When LaIn3 [I4/mmm] is calculated with LDA, the calculated band gap Eg is 0.00 eV. As measured, LaIn3 (Pm-3m) has a band gap of 0 eV (a metal, no gap).

We ran PET-OMat-S (machine-learned potential) on ordered La₃Tl₂Al₀.₅Ga₀.₅ [C2/m, No. 12] and found that its V/N is 30.3 A^3/atom.

When Na₃Pd [I4/mmm, No. 139] is calculated with HSE06, the electronic DOS in a window of about ±0.2 eV centered on the Fermi energy is 0.277 states/eV per atom and the average Fermi velocity is 8.400 10⁵ m/s.

When MoPdNi₄ [F4̄3m, No. 216] is calculated with AM05, the electronic DOS in a window of about ±0.2 eV centered on the Fermi energy is 0.918 states/eV per atom.

We ran PBEsol on GaAl₂PAs₂ [I4̄m2, No. 119] and found that its V/N is 22.0 A^3/atom.

When Pb₃Mg₂Se₂Te₃ [Imm2, No. 44] is calculated with r2SCAN+rVV10, the calculated band gap Eg is 1.14 eV.

When ordered Rb₀.₅Li₀.₅Br [R3̄m, No. 166] is calculated with PET-OMat-S (machine-learned potential), the V/N is 30.8 A^3/atom. Experiment gives Rb0.5Li0.5Br (Cmcm) a volume of 31.56 Å³/atom (diffraction).

We ran PBEsol on NaLiZnSe₂ [P3m1, No. 156] (remark: without LO-TO splitting) and found that its highest Γ-point phonon frequency is 386 1/cm.